LiMgPt3Si in R3m was studied in PET-OMAD-S (machine-learned potential), where its softest optical mode frequency at q = 0 (negative if unstable) equals 40.05 cm⁻¹. SrTa4O11 in #182 was studied in DFT (r2SCAN), where its atomic volume equals 13 Å³ per atom. In experiments on SrTa4O11 (P6322), the volume is 13.05 Å³/atom (295 K, diffraction). Within DFT-LDA, IrCoNi2Al4 in #107 is found to have a theoretical band gap E_g of 0.0 eV. Within r²SCAN+D3(BJ), C6FCl2N3O6 in C2 (at 1.5 GPa) is found to have an a of 9.758 Å, a b-axis lattice constant of 8.453 Å, a c-axis lattice parameter of 5.804 Å, a ρ of 2.119 g/cm^3, an average nearest-neighbor distance ⟨d_NN⟩ of 1.328 Å and a mean first-shell distance at the F site of 1.302 Å. Within AM05, L12 MnPt3 in Pm-3m (spins tetrahedral) is found to have a highest spin moment of any atom of 3.618 Bohr magnetons. As measured, MnPt3 (Cu3Au type, Pm-3m) has an ordered moment of 3.6 μB (for Mn, 77 K, atomically ordered). Ta2MnFeIr2Al2 in #115 was studied in MACE-MPA-0 (machine-learned potential), where its softest optical mode frequency at q = 0 (negative if unstable) equals 85.97 cm⁻¹. Within PET-OMat-S (machine-learned potential), In2PAs in #164 is found to have a C44 of 6.80 GPa, a ν_H of 0.406, a speed of sound (longitudinal, polycrystalline) of 3.577 km s⁻¹, a speed of sound (shear waves, polycrystal) of 1.423 km s⁻¹ and a θ_D^el of 169.1 K. Within DFT (PBEsol), InSe in #139 is found to have an atomic volume of 24 Å³ per atom.